Computed values

Within PBE0@PBE, ordered Hf0.5Zr0.5O2 (Cmmm) is found to have a calculated smallest direct gap of 6.430 eV. Cd3SeTe2 (P3m1) was studied in PBEsol+D3, where its calculated band gap equals 0.21 eV. ZnTlAlO4 (R3m) was studied in r2SCAN meta-GGA (remark: doubtful), where its hole mass (harmonic mean over directions) equals 1.808 m_e. YCuCoP2 (I-4m2) was studied in DFT-LDA, where its volume equals 13.6 Å³ per atom. Within GW (G₀W₀@PBE), B1 NaCl is found to have a calculated band gap of 7.84 eV. In experiments on NaCl (Fm-3m), the band gap is 8.6 eV (NaCl structure). Bi2Te2S (R-3m) (+3.6% (0001) biaxial strain) was studied in r²SCAN+rVV10, where its lowest optical phonon at the zone centre (negative if imaginary) equals 34.60 cm⁻¹. ordered In0.5Ga0.5O (P-6m2) was studied in PBE+D3(BJ), where its density equals 6.051 g/cm³, its mean distance to the nearest neighbour equals 2.048 Å, its lattice constant a equals 3.307 Å, its lattice constant c equals 12.55 Å and its mean distance from the O site to its 3 nearest neighbours equals 2.048 Å. ordered In0.125Ga0.25Al0.625N (P-42m) (-1% (001) biaxial strain) was studied in PET-OMat-S (machine-learned potential), where its energy relative to the unstrained cell equals 1.956 meV/atom and its mean in-plane stress, positive in tension equals -2.701 GPa. SrAg2Si2 (I4/mmm) was studied in DFT-LDA, where its density equals 6.285 g/cm³, its mean distance to the nearest neighbour equals 2.607 Å, its lattice constant a equals 4.302 Å, its lattice constant c equals 10.27 Å and its mean distance from the Si site to its 5 nearest neighbours equals 2.520 Å. In the lab, it shows a density of 5.94 g/cm³ (ThCr2Si2 type, X-ray density, X-ray diffraction) and a = 4.38, c = 10.48 Å. Suzuki-type Li6MgCl8 was studied in PBE0, where its calculated band gap equals 8.31 eV. L12 TiPt3 (Pm-3m) (+2.4% biaxial strain in the (001) plane, other dimensions held) was studied in MEAM (force field), where its lowest optical phonon at the zone centre (negative if imaginary) equals 108.1 cm⁻¹. ZnGeS2 (P4mm) was studied in optB88-vdW, where its volume equals 21.8 Å³ per atom.